Mn-Fe-Co-Ni compound MnFe3Co2Ni10 [P4mm, No. 99], middle pair by SevenNet-0 (machine-learned potential) (remark: doubtful: the cells may differ in a second way, such as a distortion that only some of them made, so their differences needn't come from the stated change) → interaction energy of the pair (negative for attraction) -0.199 eV
Ge3Si3N8 [C2], neutral N vacancy (site 1 of 4), 28-atom cell by PBE → mean outward shift of the defect site's first shell of neighbours -0.090 Å, largest shift of a host atom 0.228 Å
L12 Pt3Mn(111) surface [Pm-3m, No. 221], 6.7 Å film by r2SCAN → work function 5.17 eV
wurtzite MgTe by PW91 (remark: doubtful: it includes the strain energy of another functional's geometry) → formation energy -0.91 eV per atom; vs expt.: formation enthalpy -208 kJ/mol (powder, tabulated experimental enthalpy)
rhenium silver chloride ReAg2Cl6 [R-3, No. 148], Cd-for-Ag substitution, 25% Cd by HSEsol (remark: doubtful) → calculated widest gap near the Fermi level 1.476 eV
3R-NbS2, isolated sheet, 5 layers by RPBE → density of states within about 0.2 eV of the Fermi level 0.865 states/eV per atom
CaSeS [Cc, No. 9] by PBEsol+D3(BJ) → calculated widest gap near the Fermi level 0.657 eV, calculated gap between filled and empty levels 0.657 eV
ordered MoSe1.5Te0.5 [P3m1, No. 156], neutral Mo vacancy (next to 3 Se and 3 Te), 24-atom cell, from the pure elements by LDA (remark: doubtful: it includes the strain energy of another functional's geometry) → formation energy 3.68 eV
WMoSi2 [P-3m1], (10-10) surface, 8.1 Å film by PW91 → work function 4.76 eV
strontium cadmium zinc arsenide SrCdZnAs2 [P3m1, No. 156], (11-20) surface plane, 4.3 Å film by PBEsol → mean distance to the nearest neighbour 2.626 Å, distance between the film's outermost nuclei 2.576 Å, shortest distance between two atoms 2.461 Å
Sn2Zr2SeS7, isolated sheet by HSE06 → calculated band gap 1.03 eV
Rh, thin (0001)-oriented layer, about 11 Å thick, with Ru for the outermost Rh by PBEsol → mean distance to the nearest neighbour 2.611 Å, height between the outermost atoms 8.526 Å, distance from a replaced site to the nearest atom of the rest of the film 2.592 Å